barium chromium oxide (BaCr2O5) in Pmmn, No. 59, +3% uniaxial strain parallel to [001] / r2SCAN+rVV10 (remark: doubtful: the result may have an error that comes from the set-up or the analysis) / max. atomic spin moment m_s 1.590 μ_B
Fr2CuCl5 in P4/mmm, -0.75% biaxial strain in the (001) plane / r2SCAN (remark: doubtful: the k-mesh, or the interpolation on it, may be too coarse) / max. atomic spin moment m_s 0.521 μ_B
manganese titanium chloride (MnTiCl6) in R-3, No. 148 / PBEsol+SOC / max. atomic spin moment m_s 4.370 μ_B / max. abs. orbital moment on a single atom 0.002 μ_B
LiLa2FeO6 in R-3, -0.75% uniaxial strain along [0001] / mBJ (remark: not the ground state) / max. atomic spin moment m_s 2.402 μ_B
silver copper fluoride (Ag2CuF4) in Cmce, No. 64, (001) in-plane biaxial strain of +1%, no out-of-plane cell relaxation / RS-DDH / max. atomic spin moment m_s 0.786 μ_B
iron palladium boride (FePd3B4) in Pmm2, No. 25, parallel spin alignment / PBEsol / max. atomic spin moment m_s 1.274 μ_B / mean density of states in a window of roughly ±0.4 eV centred on E_F 0.389 states/eV per atom / spin polarisation in the vicinity of the Fermi level -23.08 %
YMn3Al3GaO12 in R-3, No. 148, parallel spin alignment / AM05 / max. atomic spin moment m_s 3.152 μ_B
rubidium molybdenum sulfide (Rb4MoS4) in P-43m, No. 215, shear strain of +2.4% between the [110] and [001] directions / PBEsol / max. atomic spin moment m_s 1.339 μ_B / strain energy 0.383 meV atom⁻¹ / shear stress 0.163 GPa
manganese tin tantalum oxide (MnSn2TaO8) in Cmm2, No. 35 / PBEsol / max. atomic spin moment m_s 3.341 μ_B / total-energy difference E − E(ordered Cmmm) 9.946 meV atom⁻¹
intermetallic Cu2MnSn in Fm-3m, No. 225, noncollinear tetrahedral spin configuration / r2SCAN / max. atomic spin moment m_s 3.929 μ_B [expt.: Cu2MnSn (Heusler, Fm-3m): ordered moment = 4.1 μB (for Mn)]
barium manganese oxide (Ba2MnO3) in P-3m1, No. 164, under 8 GPa pressure / r2SCAN / max. atomic spin moment m_s 4.508 μ_B
intermetallic Mn2Co3In in P-3m1, No. 164 / PBEsol / max. atomic spin moment m_s 2.867 μ_B
ErScP2O8 in I-4m2 / PBEsol / max. atomic spin moment m_s 2.874 μ_B
strontium osmium fluoride (SrOsF6) in R-3, No. 148, with the lattice vectors of BaOsF6 / HSE06 / max. atomic spin moment m_s 1.251 μ_B
Mn3WO6 in R-3, -1.5% uniaxial strain along [11-20], other dimensions held / LDA (remark: not the ground state) / max. atomic spin moment m_s 4.246 μ_B [expt.: unstrained Mn3WO6 (Ni3TeO6-type, R3): ordered moment = 4.2 μB (for Mn, 5 K, neutron powder diffraction)]
cubic BaVO3, +3% axial strain along [111] at fixed cross-section / PBEsol (remark: doubtful) / max. atomic spin moment m_s 0.292 μ_B